Computed values

- LiLaSi in P$\bar{6}$2m: r²SCAN volume 23.6 Å³/atom
- Ir$_6$Be$_5$Si in Immm: r²SCAN volume 11.1 Å³/atom
- FePt$_4$CuGa$_2$ in P4/mmm: r²SCAN volume 14.2 Å³/atom
- hexagonal Laves phase CaMg$_2$: r²SCAN volume 28.3 Å³/atom; vs expt.: volume 28.74 Å³/atom (293 K, diffraction)
- C$_6$H$_{14}$I$_4$N$_2$O$_2$Zn in P$\bar{1}$: r2SCAN+rVV10 volume 14.1 Å³/atom; vs expt.: volume 14.78 Å³/atom (293 K, diffraction)
- WFe3 in Immm: r²SCAN volume 12.5 Å³/atom
- V$_2$Fe$_5$ in I4/mmm: r²SCAN volume 12.1 Å³/atom
- Y$_2$Rh$_5$AgB$_2$ in P4/mbm: r²SCAN volume 14.6 Å³/atom
- SrAu$_2$Ge$_2$ in I4/mmm: r²SCAN volume 21.4 Å³/atom; vs expt.: volume 21.05 Å³/atom (diffraction)
- PbIBr2 in C2/m: r2SCAN+rVV10 volume 40.0 Å³/atom
- Sc$_4$ZrIr$_5$ in P4/mmm: r²SCAN volume 16.9 Å³/atom
- Zr$_2$MnFe in Fm$\bar{3}$m: r²SCAN volume 17.9 Å³/atom
- Ca$_2$LaAu$_2$ in P2$_1$/m: r²SCAN volume 30.0 Å³/atom
- Au$_3$VSe$_4$ in P$\bar{4}$3m: r2SCAN+rVV10 volume 26.4 Å³/atom
- LiTa$_6$O$_{15}$ in Pmc2$_1$: r²SCAN volume 13.3 Å³/atom
- C2S7Cl6 in P-1: r2SCAN+rVV10 volume 24.7 Å³/atom; vs expt.: volume 25.15 Å³/atom (diffraction)